DFT results

## Al5Sb3Te3 (space group No. 25)
DFT-HSE06 results
computed E_g^dir: 1.57 eV
computed band gap in the presence of spin-orbit coupling: 1.43 eV

## LiYSiO4 (space group No. 14)
DFT-HSE06 results
computed E_g^dir: 6.98 eV

## scheelite-type HfGeO4
PBE0 results
computed E_g^dir: 7.16 eV
computed band gap in the presence of spin-orbit coupling: 6.98 eV
mass density: 8.46 g/cm³
formation energy with respect to competing phases: -20 meV per atom

## SrTiN2 (space group No. 129)
HSE06+D3 results
computed E_g^dir: 1.94 eV
mass density: 4.90 g/cm³
formation energy with respect to competing phases: -139 meV per atom
measured: band gap = 1.63 eV (polycrystal, optical absorption edge)

## CuHg2AlS4 (space group I-42m)
DFT-r2SCAN results
computed E_g^dir: 0.56 eV

## perovskite TlMnF3
DFT-HSE06 results
computed E_g^dir: 4.44 eV
computed band gap in the presence of spin-orbit coupling: 4.16 eV

## ZnSnAsP (space group No. 24)
DFT-HSE06 results
computed E_g^dir: 1.20 eV

## MgZn2Se3 (space group Cc)
DFT-HSE06 results
computed E_g^dir: 2.73 eV
computed band gap in the presence of spin-orbit coupling: 2.60 eV
mass density: 4.48 g/cm³
formation energy with respect to competing phases: 11 meV per atom